Cd$_2$TeSe [#26]; HSE06; unit-cell parameter a 4.495 Å; b lattice parameter 7.770 Å; unit-cell parameter c 7.347 Å; mass per unit volume 5.583 g/cm3; avg. NN distance r$_{NN}$ 2.711 Å; average bond length from Te to its 4 closest atoms 2.828 Å
WP2 [Cmc21], Sb substituting for W, 1 in 12; PBEsol; unit-cell parameter a 3.200 Å; b lattice parameter 11.19 Å; unit-cell parameter c 4.989 Å; mean dopant–neighbour distance over the 7 closest atoms 2.680 Å; ΔV$_{atom}$/V$_{atom}$ 2.893 %
Ca$_3$Pt$_2$Ge$_3$ [#11]; r²SCAN; unit-cell parameter a 4.366 Å; b lattice parameter 14.53 Å; unit-cell parameter c 5.738 Å
Hg$_3$S$_2$Se [#9], In at the Hg position (site 1 of 3), site fraction 1/18; r²SCAN; unit-cell parameter a 7.381 Å; b lattice parameter 12.79 Å; unit-cell parameter c 7.382 Å; mean dopant–neighbour distance over the 4 closest atoms 2.536 Å; ΔV$_{atom}$/V$_{atom}$ 0.783 %
Ga$_3$AlB$_4$N$_8$ [#156]; r²SCAN; unit-cell parameter a 2.873 Å; unit-cell parameter c 19.02 Å
Ti$_3$Co$_3$Ge$_2$Si [#189], Ru at the Co position, Ru doping level: 11.1%; PBEsol; unit-cell parameter a 6.169 Å; unit-cell parameter c 3.601 Å; mean dopant–neighbour distance over the 12 closest atoms 2.662 Å; ΔV$_{atom}$/V$_{atom}$ 1.205 %
tetragonal Pt$_3$Al [#127], Sc at the Al position, site fraction 1/8; r²SCAN; unit-cell parameter a 5.520 Å; unit-cell parameter c 7.796 Å; mean dopant–neighbour distance over the 10 closest atoms 2.789 Å; ΔV$_{atom}$/V$_{atom}$ 0.688 %
MgCd4O5, (001) film, about 9 Å thick; PBEsol; unit-cell parameter a 7.298 Å; avg. NN distance r$_{NN}$ 2.211 Å; height difference Δz between the highest and lowest atoms 6.935 Å
Ga7P3As4 [Imm2], Ge substituting for Ga (site 4 of 7), 1 in 14; r²SCAN; unit-cell parameter a 3.969 Å; b lattice parameter 3.961 Å; unit-cell parameter c 38.85 Å; mean dopant–neighbour distance over the 4 closest atoms 2.445 Å; ΔV$_{atom}$/V$_{atom}$ 0.801 %
Ru$_2$Rh$_3$CoAl$_6$ [#69], Ga at the Al position (next to 4 Rh and 4 Ru), site fraction 1/12; r²SCAN; unit-cell parameter a 5.921 Å; b lattice parameter 5.922 Å; unit-cell parameter c 17.70 Å; mean dopant–neighbour distance over the 8 closest atoms 2.576 Å; ΔV$_{atom}$/V$_{atom}$ 0.160 %
Ag$_2$GeTe$_3$ [#9], Nb at the Ge position, site fraction 1/6; r²SCAN; unit-cell parameter a 7.640 Å; b lattice parameter 13.55 Å; unit-cell parameter c 7.676 Å; mean dopant–neighbour distance over the 4 closest atoms 2.661 Å; ΔV$_{atom}$/V$_{atom}$ 0.584 %
BaLa$_2$ZnS$_5$ [#140]; PBEsol; unit-cell parameter a 7.878 Å; unit-cell parameter c 13.51 Å; vs lab value: a = 7.982, c = 13.671 Å (diffraction)
MgLa$_2$MoO$_6$ [#148]; r²SCAN; unit-cell parameter a 5.682 Å; unit-cell parameter c 13.47 Å
CaCdC2O6 [R-3]; r²SCAN; unit-cell parameter a 4.975 Å; unit-cell parameter c 16.62 Å
NiIn$_6$ [#123]; r²SCAN; unit-cell parameter a 4.446 Å; unit-cell parameter c 8.268 Å
KNbO3 [Pm]; r²SCAN; unit-cell parameter a 4.049 Å; b lattice parameter 3.967 Å; unit-cell parameter c 4.051 Å; vs lab value: KNbO3 (Pm): a = 4.046 Å (nanostructure, 298 K, diffraction, on the paper's own axes)